First-principles data

Calculations on Na2AgSb (Cmcm) with HSE06 hybrid DFT yield a calculated minimum vertical gap between the valence and conduction bands of 1.15 eV.
Calculations on SrCN2 (I4/mcm) with HSEsol yield a magnetic moment of 0.00 μ_B/atom.
With r²SCAN, from the Fermi surface, we obtain for Ir<sub>2</sub>Al<sub>9</sub> (P2<sub>1</sub>/c) an average Drude plasma frequency of 3.05 eV.
With r²SCAN+rVV10, we obtain for BiSb<sub>3</sub>Te<sub>6</sub>(0001) (R3m) (another cut) an E<sub>surf</sub> of 0.17 J m⁻².
With r²SCAN+rVV10, we obtain for Zn<sub>2</sub>FeRu(P<sub>2</sub>O<sub>7</sub>)<sub>2</sub> (P-1) an average volume per atom of 11.0 Å³ per atom.
With derived from HSE06, and from the study of doping limits (r²SCAN+rVV10, against HSE06's band edges), we obtain for Mg<sub>2</sub>SiTe<sub>4</sub> (I-4) a width of the Fermi-level window between the doping limits of 1.27 eV.
Calculations on ZnI<sub>2</sub> (P1) with r²SCAN+rVV10 yield a formation enthalpy of -0.64 eV per atom. As measured, ZnI2 (I41/acd) has a formation enthalpy of -209 kJ/mol (298 K).
With r2SCAN meta-GGA, we obtain for ordered Sr<sub>0.5</sub>Ca<sub>0.5</sub>S (R-3m) an incompressibility of 57 GPa.
With HSE06 hybrid DFT, we obtain for Mg<sub>6</sub>Sc<sub>2</sub>O<sub>9</sub> (P-31m) a calculated minimum vertical gap between the valence and conduction bands of 6.28 eV.
Calculations on Li<sub>7</sub>SrCo<sub>10</sub>Al<sub>12</sub> (Amm2) with r2SCAN meta-GGA yield a formation enthalpy of -0.35 eV per atom.
Calculations on LiBaAlTe<sub>3</sub> (Cmcm) with HSE06 hybrid DFT yield a calculated minimum vertical gap between the valence and conduction bands of 1.68 eV.
With the study of a defect in HSE06 (with r²SCAN+rVV10's lattice and size correction), we obtain for S vacancy in LiCuCdSiSe2S2 (C2) a depth of the defect donor level from the conduction band edge (HSE06 hybrid functional) of 2.35 eV, a defect acceptor ionization energy E<sub>A</sub> − E<sub>V</sub> calculated with HSE06 of 2.34 eV and a depth of the deepest anion vacancy level from the nearest band edge (HSE06) of 0.48 eV.
With r²SCAN+rVV10, we obtain for TaS<sub>2</sub> (Pmma) a formation enthalpy of -1.16 eV per atom. Experimentally, TaS2 (hexagonal) has a formation enthalpy of -354 kJ/mol (298 K).
With r²SCAN+D4, we obtain for Bi(HSeO<sub>3</sub>)(SeO<sub>3</sub>) (Cmc2<sub>1</sub>) a magnetic moment of 0.00 μ_B/atom.
Calculations on Gd<sub>6</sub>O(CO<sub>3</sub>)<sub>6</sub>(OH)<sub>4</sub> (P3) with PBEsol ΔSCF, scaled to measurement yield an estimated energy of the first Ce³⁺ 4f–5d absorption band of 3.68 eV.
With r2SCAN meta-GGA, we obtain for Ho<sub>5</sub>Tm<sub>3</sub>Os<sub>2</sub>Al<sub>2</sub> (F-43m) a ρ of 9.92 g/cm^3, a formation energy with respect to competing phases of 27 meV atom⁻¹ and a density of states at the Fermi level of 0.71 per eV per atom.
Calculations on Sc<sub>2</sub>ZrNi<sub>2</sub> (C2/m) with r2SCAN meta-GGA yield a shear modulus μ of 29 GPa and an elastic modulus of 79 GPa.
With r2SCAN meta-GGA, we obtain for Hf<sub>32</sub>Pb<sub>16</sub>O (I-42m) (no spin) a formation enthalpy of -0.23 eV per atom.
With r2SCAN meta-GGA, we obtain for Mg<sub>6</sub>Hf<sub>13</sub>N<sub>19</sub> (R-3) a formation enthalpy of -1.75 eV per atom.
With r²SCAN with spin-orbit coupling, ΔSCF scaled to measurement, we obtain for KScO<sub>2</sub> (R-3m) a Bi³⁺ A-band absorption energy of 3.35 eV.
With r2SCAN meta-GGA, we obtain for a He<sub>i</sub> center in TiRhAl<sub>5</sub> (P4/mmm) a total magnetic moment of the cell with one extra He atom relative to the pristine cell of 0.00 μ_B.
Calculations on MgRh3Ga2 (P-3m1) with r2SCAN meta-GGA yield a magnetic moment of 0.00 μ_B/atom.
With r2SCAN meta-GGA, we obtain for Y<sub>5</sub>Sn<sub>4</sub> (Pnma) an average volume per atom of 28.4 Å³ per atom.
With r2SCAN meta-GGA, we obtain for Tm<sub>8</sub>Ni<sub>3</sub>Pt<sub>21</sub> (Fm-3m) an average volume per atom of 16.4 Å³ per atom.